First-principles data

According to PBE0, Pb<sub>2</sub>O<sub>3</sub> (P2<sub>1</sub>/c, no. 14) has a computed smallest direct gap of 2.97 eV.
In experiments on Ti5Si3 (P63/mcm), c = 5.141 Å (hexagonal). At the PBE level, Ti<sub>5</sub>Si<sub>3</sub> (P6<sub>3</sub>/mcm, no. 193) shows a cell parameter along the c axis of 5.130 Å.
In the lab, GaTe (C2/m) shows a band gap of 1.66 eV (298 K). According to G0W0 from PBE, monoclinic GaTe (C2/m) (on the r2SCAN+rVV10 structure) has a computed smallest direct gap of 1.69 eV.
In the lab, IrO2 (P42/mnm) shows a = 4.49, c = 3.14 Å (rutile). At the r²SCAN+D4 level, rutile-type IrO<sub>2</sub> shows a lattice parameter a of 4.477 Å and a cell parameter along the c axis of 3.159 Å.
Experimentally, NiPS3 (C2/m) has a band gap of 1.6 eV. At the vdW-DF-cx level, NiPS<sub>3</sub> (C2/m, no. 12) shows a computed E<sub>g</sub> of 0.43 eV.
According to LDA, FeB-type LaSi has a magnetic moment per atom of 0.00 μB per atom.
According to HSE06, tetragonal LiYF<sub>4</sub> has a formation energy of -3.94 eV per atom.
When ZrS3 (P21/m) is measured, the smallest direct gap is 2.57 eV (ZrSe3 type, single crystal, E perpendicular to b, optical absorption). According to LAK, ZrS<sub>3</sub> (P2<sub>1</sub>/m, no. 11) has a computed smallest direct gap of 1.79 eV.
At the RPBE level, pyrite-type NiS2 (Pa-3) shows a G (polycrystalline average) of 47.7 GPa, an aggregate Young's modulus of 119 GPa, an aggregate Poisson's ratio of 0.250, a single-crystal elastic constant C11 of 133 GPa, a single-crystal elastic constant C12 of 52.8 GPa and a single-crystal elastic constant C13 of 52.8 GPa.
In the lab, SrCu2O2 (I41/amd) shows a band gap of 3.3 eV (298 K). At the an optimally tuned hybrid with spin-orbit coupling level, SrCu<sub>2</sub>O<sub>2</sub> (I4<sub>1</sub>/amd, no. 141) (using the r²SCAN-relaxed structure) shows a computed E<sub>g</sub> of 3.66 eV.
At the AM05 level, Sc<sub>3</sub>CrO<sub>6</sub> (R-3, no. 148) shows a volume of 11.2 A^3/atom.
When Ta4AlC3 (P63/mmc) is measured, the volume is 12.64 Å³/atom (293 K, diffraction). At the r²SCAN, at 300 K with vibrations level, Ta<sub>4</sub>AlC<sub>3</sub> (P6<sub>3</sub>/mmc, no. 194) shows a volume of 12.8 A^3/atom.
According to HSEsol, USi<sub>3</sub> (Pm-3m, no. 221) has a site-resolved spin magnetic moment of U of 1.31 Bohr magnetons.
At the revTPSS level, UB2 (P6/mmm) shows a magnetic moment per atom of 0.00 μB per atom.
At the GLLB-SC level, CsSnI3 (Pnma) (on the r2SCAN+rVV10 structure) (remark: it relaxed far from the starting structure) shows a computed E<sub>g</sub> of 1.21 eV.
As measured, AgF (Fm-3m) has a formation enthalpy of -48.5 kcal/mol (NaCl type, 298 K). According to revPBE+D3, rock-salt AgF (Fm-3m) has a formation energy of -0.79 eV per atom.